r2SCAN meta-GGA gives strontium hafnate in R-3 (remark: without LO-TO splitting) a top optical phonon of 665 cm-1.

MS0 gives La3ZnCdSn2 in Imm2 a volume of 29 Å³/atom.

SevenNet-l3i5 (machine-learned potential) gives Ba2PtAu in Amm2 (at 6 GPa) a volume of 29 Å³/atom.

r2SCAN meta-GGA gives CaYPt2 in Fm-3m a theoretical band gap of 0.0 eV.

EAM (force field) predicts that Mo3Cu in P2/m (on the lattice of Mo3Ag) has a lowest optical phonon at the zone centre (negative if imaginary) of 118.1 cm⁻¹.

GGA-PBEsol gives Ga2AlAsSb2 in P3m1 (+2.25% uniaxial strain along [0001], other dimensions held) a lowest optical phonon at the zone centre (negative if imaginary) of 44.57 cm⁻¹.

DFT-LDA gives scheelite-type calcium molybdate a volume of 12 Å³/atom. In the lab, it shows a volume of 12.99 Å³/atom (298 K, diffraction).

r2SCAN+D3(BJ) predicts that B4Se4Cl3F in Amm2 has a hole mass (harmonic mean over directions) of 0.778 m_e, a highest zone-centre vibration of the computed cell of 1325 cm⁻¹ and an energy of mixing from BSeF and BSeCl in the Amm2 structure of -2.410 meV/atom.

SevenNet-0 (machine-learned potential) gives ordered FeAl1.5Ga0.5 in C2 an energy of formation of -0.3 eV/atom.

r2SCAN meta-GGA gives Ca2MoO5 in C2 (at 6 GPa) (remark: without LO-TO splitting) a top optical phonon of 830 cm-1.

r2SCAN meta-GGA gives Zn4NiAu in P4/mmm a volume of 14 Å³/atom.

GGA-PBEsol gives LaCa4Mg in P4/mmm (remark: without LO-TO splitting) a top optical phonon of 193 cm-1.

GGA-PBEsol gives ordered Hf0.75Zr0.25O2 in P1 a hole mass (harmonic mean over directions) of 1.929 m_e, a shear modulus (Hill average) of 111.3 GPa, a Young's modulus (Hill average) of 285.4 GPa, a highest zone-centre vibration of the computed cell of 722.5 cm⁻¹, an energy of mixing from HfO2 and ZrO2 in the Pca21 structure of 0.159 meV/atom and a Poisson's ratio (Hill average) of 0.282.

GGA-PBEsol gives Sr3Zn2P4 in C2/m a shear modulus (Hill average) of 38.68 GPa, a Young's modulus (Hill average) of 95.31 GPa, a Poisson's ratio (Hill average) of 0.232, a longitudinal speed of sound in a polycrystal of 5.066 km/s, a transverse speed of sound in a polycrystal of 2.992 km/s and an elastic Debye temperature of 351.7 K.

PET-OMat-S (machine-learned potential) predicts that In4B2N4AsP in Cm has a bulk modulus of 114 GPa.

sX-LDA gives CsBeP in P63/mmc a theoretical band gap of 0.6 eV.

r2SCAN meta-GGA predicts that ordered Cd0.2Hg0.4Zn0.4Te in R3m has an energy of formation of -0.4 eV/atom.

r2SCAN-L predicts that TiMnCoSn in F-43m (+3% biaxial strain in the (001) plane) has a volume of 14 Å³/atom.

MACE-MPA-0 (machine-learned potential) gives CaTaO3 in P4/mbm an elastic constant C44 of 42.21 GPa, a highest zone-centre vibration of the computed cell of 603.7 cm⁻¹, a Poisson's ratio (Hill average) of 0.355, a longitudinal speed of sound in a polycrystal of 6.169 km/s, a transverse speed of sound in a polycrystal of 2.926 km/s and an elastic Debye temperature of 420.3 K.

r2SCAN meta-GGA predicts that Fe3PbGe2 in P-6m2 has a density of 8.552 g/cm³, a mean distance to the nearest neighbour of 2.537 Å, a lattice constant a of 5.111 Å, a lattice constant c of 4.463 Å and a mean distance from the Ge site to its 6 nearest neighbours of 2.597 Å.

GGA-PBEsol gives LaLuCo2Si2 in Imma (+2.4% uniaxial strain along [100], other dimensions held) a density of states within about 0.4 eV of the Fermi level of 0.732 states/eV per atom, an energy relative to the unstrained cell of 6.740 meV/atom and a uniaxial stress, positive in tension of 4.553 GPa.

PBEsol+DMFT predicts that Zr5RuAl4 in P4/mmm has a largest lasting moment of a d shell in the paramagnet of 0.075 μB, a largest instantaneous moment of a d shell of 1.485 μB and a mass enhancement of the quasiparticles of 1.012.

vdW-DF3-opt2 predicts that RbZnAs in P-6m2 has an energy of formation of -0.5 eV/atom.

HISS+SOC predicts that Hf3TaO in Pm-3m (+1.5% uniaxial strain along [110]) has a volume of 18 Å³/atom.